Computed values

Task: estimate the r2SCAN result for hexagonal Y$_{3}$CuSnS$_{7}$ (yttrium copper tin sulfide) (P6$_{3}$, no. 173).
Answer: calculated smallest valence-to-conduction band separation at the same k-point 1.84 eV and calculated energy gap including spin-orbit interaction 1.82 eV

Q: What does r2SCAN give for rhombohedral RbTlO$_{2}$ (rubidium thallium oxide) (R$\bar{3}$m, no. 166)?
A: The calculated smallest valence-to-conduction band separation at the same k-point is 1.41 eV and the calculated energy gap including spin-orbit interaction is 1.27 eV.

Task: estimate the r2SCAN+rVV10 result for orthorhombic ordered Mg$_{0.5}$Cd$_{0.5}$Se (Pmc2$_{1}$, no. 26).
Answer: calculated smallest valence-to-conduction band separation at the same k-point 2.12 eV

Task: estimate the r2SCAN result for tetragonal Sr$_{2}$PdTiO$_{6}$ (strontium palladium titanium oxide) (I4/m, no. 87).
Answer: calculated smallest valence-to-conduction band separation at the same k-point 1.05 eV

Q: What does r2SCAN+U give for rhombohedral CdCrF$_{6}$ (cadmium chromium fluoride) (R$\bar{3}$, no. 148)?
A: The calculated smallest valence-to-conduction band separation at the same k-point is 1.12 eV.

Task: estimate the r2SCAN+U result for trirutile MoCr$_{2}$O$_{6}$.
Answer: calculated smallest valence-to-conduction band separation at the same k-point 1.37 eV

Q: What does r2SCAN give for monoclinic CuBF$_{5}$ (C2/c, no. 15)?
A: The calculated smallest valence-to-conduction band separation at the same k-point is 1.63 eV.

Q: What does r2SCAN give for orthorhombic ordered Hg$_{0.25}$Zn$_{0.75}$S (Pmn2$_{1}$, no. 31)?
A: The calculated smallest valence-to-conduction band separation at the same k-point is 1.75 eV and the calculated energy gap including spin-orbit interaction is 1.75 eV.

In the lab, Ag2GeS3 (Cmc21) shows a smallest direct gap of 2.13 eV (powder, UV-vis diffuse reflectance).
Task: estimate the r2SCAN result for Ag2GeS3 (Cc).
Answer: calculated smallest valence-to-conduction band separation at the same k-point 0.88 eV

Q: What does r2SCAN+U give for cubic WO$_{2}$ (tungsten oxide) (Fm$\bar{3}$m, no. 225)?
A: The calculated smallest valence-to-conduction band separation at the same k-point is 4.02 eV and the calculated energy gap including spin-orbit interaction is 3.25 eV.

Q: What does r2SCAN give for Pr4O4(PO4)Cl (Pmn21) (remark: 4f levels left out)?
A: The calculated smallest valence-to-conduction band separation at the same k-point is 5.17 eV.

Task: estimate the r2SCAN+U result for RbZnVF6 (Imma).
Answer: calculated smallest valence-to-conduction band separation at the same k-point 1.91 eV

Q: What does r2SCAN+U give for orthorhombic perovskite NiNaF$_{3}$?
A: The calculated smallest valence-to-conduction band separation at the same k-point is 5.12 eV.

Q: What does r2SCAN give for rhombohedral NbCu$_{3}$TeSe$_{3}$ (R3m, no. 160)?
A: The calculated smallest valence-to-conduction band separation at the same k-point is 1.83 eV and the calculated energy gap including spin-orbit interaction is 1.29 eV.

Q: What does r2SCAN give for cubic LaBa$_{2}$SbO$_{6}$ (Pn$\bar{3}$, no. 201)?
A: The calculated smallest valence-to-conduction band separation at the same k-point is 4.92 eV and the calculated energy gap including spin-orbit interaction is 4.93 eV.

Q: What does r2SCAN+U give for orthorhombic Cr$_{2}$TiO$_{5}$ (chromium titanium oxide) (Cmcm, no. 63)?
A: The calculated smallest valence-to-conduction band separation at the same k-point is 1.84 eV.

Q: What does r2SCAN give for trigonal CaGeWO$_{6}$ (P$\bar{3}$1c, no. 163)?
A: The calculated smallest valence-to-conduction band separation at the same k-point is 3.14 eV and the calculated energy gap including spin-orbit interaction is 3.08 eV.

Q: What does r2SCAN+U give for monoclinic KFe(SO$_{4}$)$_{2}$·H$_{2}$O (P2$_{1}$/m, no. 11)?
A: The calculated smallest valence-to-conduction band separation at the same k-point is 2.55 eV.

Task: estimate the r2SCAN+rVV10 result for Cd4BeTe5 (I-4).
Answer: calculated smallest valence-to-conduction band separation at the same k-point 1.59 eV and calculated energy gap including spin-orbit interaction 1.33 eV

As measured, CaIn2O4 (orthorhombic, Pnma) has a band gap of 3.88 eV (powder, diffuse reflectance).
Task: estimate the r2SCAN result for orthorhombic CaIn$_{2}$O$_{4}$ (calcium indium oxide) (Cmcm, no. 63).
Answer: calculated smallest valence-to-conduction band separation at the same k-point 2.42 eV

Q: What does r2SCAN+U give for VO(SeO3) (P21/c)?
A: The calculated smallest valence-to-conduction band separation at the same k-point is 1.77 eV.

Q: What does r2SCAN+rVV10 give for monoclinic AgGa$_{5}$Te$_{8}$ (silver gallium telluride) (C2, no. 5)?
A: The calculated smallest valence-to-conduction band separation at the same k-point is 0.34 eV and the calculated energy gap including spin-orbit interaction is 0.18 eV.

Task: estimate the r2SCAN result for monoclinic KGdC$_{2}$O$_{6}$ (C2/c, no. 15).
Answer: calculated smallest valence-to-conduction band separation at the same k-point 4.42 eV

Measurements on ZrGeTe4 (Cmc21) find a band gap of 0.5 eV (photoresponse onset).
Q: What does r2SCAN+rVV10 give for orthorhombic ZrGeTe$_{4}$ (Cmc2$_{1}$, no. 36)?
A: The calculated smallest valence-to-conduction band separation at the same k-point is 0.55 eV and the calculated energy gap including spin-orbit interaction is 0.37 eV.